Computed values

PBEsol run on ordered PbZr0.5Ti0.5O3 (#87), -0.8% biaxial strain parallel to (001) finished: lattice constant a = 5.609 Å, lattice constant c = 8.171 Å, density = 8.390 g/cm³, mean distance to the nearest neighbour = 2.103 Å, shortest distance from Zr to its first shell of neighbours = 2.077 Å, longest distance from Zr to its first shell of neighbours = 2.100 Å
LDA run on niobium tungsten molybdenum silicide (NbW2MoSi8) (#10), +0.75% biaxial strain parallel to (010) finished: lattice constant a = 6.454 Å, lattice constant b = 3.182 Å, lattice constant c = 8.571 Å, density = 7.954 g/cm³, mean distance to the nearest neighbour = 2.611 Å, shortest distance from Mo to its first shell of neighbours = 2.609 Å
PBEsol run on AlTaN2O (#12) finished: lattice constant a = 7.599 Å, lattice constant b = 7.892 Å, lattice constant c = 5.050 Å, density = 7.111 g/cm³, mean distance to the nearest neighbour = 1.911 Å, β of the conventional cell = 129.0 °
PBE run on 2H delafossite CuGaO2 finished: lattice constant a = 3.022 Å, lattice constant c = 11.57 Å, density = 6.001 g/cm³, mean distance to the nearest neighbour = 1.910 Å; vs lab value: CuGaO2 (R-3m): density = 6.034 g/cm³ (X-ray)
PBE+D3(BJ) run on niobium tungsten sulfide (NbW3S8) (#25), uniaxially strained by +1.2% along [001] finished: lattice constant a = 3.183 Å, lattice constant b = 11.96 Å, lattice constant c = 5.599 Å, density = 7.015 g/cm³, mean distance to the nearest neighbour = 2.415 Å, shortest distance from S to its first shell of neighbours = 2.411 Å
r2SCAN run on Sc3InGa2N6 (P3m1) finished: lattice constant a = 3.153 Å, lattice constant c = 15.21 Å, density = 6.001 g/cm³, mean distance to the nearest neighbour = 2.201 Å, shortest distance from Sc to its first shell of neighbours = 2.221 Å, longest distance from Sc to its first shell of neighbours = 2.243 Å
PBEsol run on Fe-Co-Ni compound FeCoNi (#156), uniaxially strained by +1.5% along [0001] finished: lattice constant a = 2.449 Å, lattice constant c = 6.189 Å, density = 8.960 g/cm³, mean distance to the nearest neighbour = 2.449 Å, shortest distance from Ni to its first shell of neighbours = 2.449 Å, longest distance from Ni to its first shell of neighbours = 2.499 Å
PBE run on ordered Y3Sc0.5Ga0.5N4 (#12), uniaxially strained by -1% along [001] finished: lattice constant a = 22.12 Å, lattice constant b = 3.393 Å, lattice constant c = 5.871 Å, density = 5.760 g/cm³, mean distance to the nearest neighbour = 2.363 Å, shortest distance from Y to its first shell of neighbours = 2.370 Å
PBEsol run on niobium germanide (NbGe2) (#139), 9 GPa finished: lattice constant a = 3.300 Å, lattice constant c = 8.349 Å, density = 8.697 g/cm³, mean distance to the nearest neighbour = 2.710 Å, mean distance from the Ge site to its 14 nearest neighbours = 2.894 Å; vs lab value: NbGe2 (CrSi2 type, P6222) at ambient pressure: density = 8.2 g/cm³ (x-ray density)
PBEsol run on gallium aluminum phosphide (Ga2AlP3) (#156) finished: lattice constant a = 3.854 Å, lattice constant c = 9.436 Å, density = 3.548 g/cm³, mean distance to the nearest neighbour = 2.357 Å
PBE run on rubidium nickel chloride (RbNiCl3) (#194), -2.25% biaxial strain parallel to (0001) finished: lattice constant a = 6.951 Å, lattice constant c = 6.015 Å, density = 3.305 g/cm³, mean distance to the nearest neighbour = 2.623 Å, shortest distance from Ni to its first shell of neighbours = 2.410 Å, longest distance from Ni to its first shell of neighbours = 2.410 Å; vs lab value: unstrained RbNiCl3 (P63/mmc): a = 6.95, c = 5.9 Å (298 K)
PBE+D3(BJ) run on 3R-GaSe, -3% biaxial strain parallel to (0001) finished: lattice constant a = 3.660 Å, lattice constant c = 24.20 Å, density = 5.277 g/cm³, mean distance to the nearest neighbour = 2.442 Å, shortest distance from Ga to its first shell of neighbours = 2.438 Å, longest distance from Ga to its first shell of neighbours = 2.446 Å; vs lab value: unstrained GaSe (phase not stated): density = 5.03 g/cm³ (298 K); unstrained GaSe (γ, R3m): a = 3.747, c = 23.91 Å
PBE run on PbAs2S4 (Pnma), at 8 GPa finished: lattice constant a = 8.569 Å, lattice constant b = 3.655 Å, lattice constant c = 17.57 Å, density = 5.859 g/cm³, mean distance to the nearest neighbour = 2.444 Å, shortest distance from S to its first shell of neighbours = 2.292 Å; vs lab value: PbAs2S4 (Pnma): a = 7.89, b = 4.19, c = 19.62 Å (diffraction, on the paper's own axes); PbAs2S4 (sartorite, P21/c) at ambient pressure: density = 5.05 g/cm³
PBEsol run on CuPt-ordered In0.5Ga0.5P (#160) finished: lattice constant a = 3.998 Å, lattice constant c = 19.68 Å, density = 4.507 g/cm³, mean distance to the nearest neighbour = 2.402 Å, shortest distance from P to its first shell of neighbours = 2.347 Å, longest distance from P to its first shell of neighbours = 2.542 Å
PBE+U run on Li2WNi3O8 (P63mc) finished: lattice constant a = 5.875 Å, lattice constant c = 9.616 Å
PBEsol run on wurtzite InP (P63mc), +2% biaxial strain in the (0001) plane finished: lattice constant a = 4.225 Å, lattice constant c = 6.725 Å, density = 4.657 g/cm³, mean distance to the nearest neighbour = 2.554 Å, shortest distance from In to its first shell of neighbours = 2.554 Å, longest distance from In to its first shell of neighbours = 2.570 Å; vs lab value: InP (P63mc): a = 4.142, c = 6.801 Å (nanostructure, X-ray diffraction); unstrained InP (cubic -43m, F-43m): density = 4787 kg/m³
PBE run on Sc8InGaAl2N12 (P-1), -3% biaxial strain in the (001) plane finished: lattice constant a = 6.128 Å, lattice constant b = 6.128 Å, lattice constant c = 8.301 Å, density = 5.066 g/cm³, mean distance to the nearest neighbour = 2.152 Å, shortest distance from Ga to its first shell of neighbours = 2.137 Å
PBE run on SnPbGeSi3N8 (#6), -1% biaxial strain parallel to (001) finished: lattice constant a = 7.905 Å, lattice constant b = 3.098 Å, lattice constant c = 8.142 Å, density = 5.540 g/cm³, mean distance to the nearest neighbour = 1.809 Å, shortest distance from Pb to its first shell of neighbours = 2.078 Å
PBEsol run on ordered InGa0.5Al0.5O3 (#146), +1% biaxial strain parallel to (0001) finished: lattice constant a = 5.222 Å, lattice constant c = 13.91 Å, density = 6.407 g/cm³, mean distance to the nearest neighbour = 1.973 Å, shortest distance from Ga to its first shell of neighbours = 1.965 Å, longest distance from Ga to its first shell of neighbours = 2.082 Å
PBEsol run on ordered Mg0.5Zn0.5O (#156), uniaxially strained by -3% along [0001] finished: lattice constant a = 3.300 Å, lattice constant c = 4.976 Å, density = 4.306 g/cm³, mean distance to the nearest neighbour = 1.971 Å, shortest distance from Mg to its first shell of neighbours = 1.964 Å, longest distance from Mg to its first shell of neighbours = 1.987 Å
PBE+U run on potassium nickel zirconium fluoride (KNiZrF7) (#63) finished: lattice constant a = 6.554 Å, lattice constant b = 11.13 Å, lattice constant c = 8.062 Å
PBEsol run on YGa4BN6 (P3m1) finished: lattice constant a = 3.180 Å, lattice constant c = 15.66 Å, density = 5.604 g/cm³, mean distance to the nearest neighbour = 1.877 Å
PBEsol run on ordered Ba0.5Sr0.5TiO3 (#123) finished: lattice constant a = 3.935 Å, lattice constant c = 7.866 Å, density = 5.682 g/cm³, mean distance to the nearest neighbour = 2.119 Å, shortest distance from Ti to its first shell of neighbours = 1.933 Å, longest distance from Ti to its first shell of neighbours = 2.000 Å
PBEsol run on W-Mo compound W2Mo (#69) finished: lattice constant a = 3.146 Å, lattice constant b = 4.454 Å, lattice constant c = 13.36 Å, density = 16.45 g/cm³, mean distance to the nearest neighbour = 2.723 Å